First-principles data

Task: estimate the BEEF-vdW result for a Ge3 Se1 Te2(112̄0) slab (P3m1, #156) (8.2 Å film).
Answer: ionisation energy 5.08 eV

Q: What does HSE give for a Be1 Mg1 Se2(110) slab (I4̄2d, #122) (4.0 Å film)?
A: The conduction band minimum below the vacuum level is 2.54 eV.

Task: estimate the HSE12s+SOC result for a Heusler Ni₂CuSb(110) slab (10.4 Å film).
Answer: work function Φ 4.71 eV

Task: estimate the GGA-PBEsol result for Au2 Ba1 Bi1 In1 (I4̄m2, #119).
Answer: formation enthalpy -0.53 eV per atom

Task: estimate the HSE result for an Ag4 Se5 Sn1(001) slab (I4/m, #87) (8.2 Å film).
Answer: calculated band gap 0.00 eV

Task: estimate the GGA-PBEsol result for a neutral palladium vacancy defect (site 3 of 4) in Mg2 Mo1 Pd9 (P4/mmm, #123) (48-atom cell).
Answer: electronic DOS in a window of about ±0.4 eV centered on the Fermi energy 0.765 states/eV per atom

Task: estimate the HSE result for germanium substituting for copper in rhombohedral ScCuO₂ (1 in 7) (remark: doubtful: a missing or small moment may come from starting with too little spin, or none).
Answer: calculated maximum gap around the Fermi energy 1.925 eV and calculated HOMO-LUMO gap 0.000 eV
In the lab, undoped ScCuO2 (3-layer polytype, R-3m) shows an optical gap of 3.88 eV (powder, UV-vis absorption spectra).

Q: What does mTASK give for Cd4 O2 S1 Se1 (I4̄, #82)?
A: The hole effective mass m_h* harmonically averaged over directions is 0.455 mₑ.

Q: What does r²SCAN give for Rh4 Sc5 Sn1 (P4/mmm, #123)?
A: The unit-cell edge length a is 3.171 Å and the cell length c is 17.73 Å.

Task: estimate the PET-OMat-S (machine-learned potential) result for the (110) surface of Hf3Co2Cu (P4/mmm) (6.7 Å film).
Answer: surface energy per unit area 1.49 J m⁻²

Q: What does GGA-PBEsol give for Al1 Ga3 Ni8 Sc2 Ti2 (Cm, #8)?
A: The volume per atom is 13.5 Å³ per atom.

Q: What does HSE give for the (111) surface of EuPd3 (Pm-3m) (9.5 Å film)?
A: The magnetic moment per atom is 1.66 μ_B/atom.

Q: What does r²SCAN give for Bi2 Cu1 Y6 (P31m, #157)?
A: The unit-cell edge length a is 8.396 Å and the cell length c is 4.197 Å.

Task: estimate the r²SCAN result for InGaN2 (Pm).
Answer: unit-cell edge length a 5.822 Å, lattice parameter b 3.350 Å and cell length c 8.261 Å

Q: What does HSE give for the (010) surface of Zr2Ta3Ge4 (P21/c) (3.5 Å film) (remark: doubtful: it includes the strain energy of another functional's geometry)?
A: The surface energy per unit area is 2.29 J m⁻².

Task: estimate the MS-PBEl result for Cu7 Ni3 (C2/m, #12).
Answer: electronic DOS in a window of about ±0.2 eV centered on the Fermi energy 0.636 states/eV per atom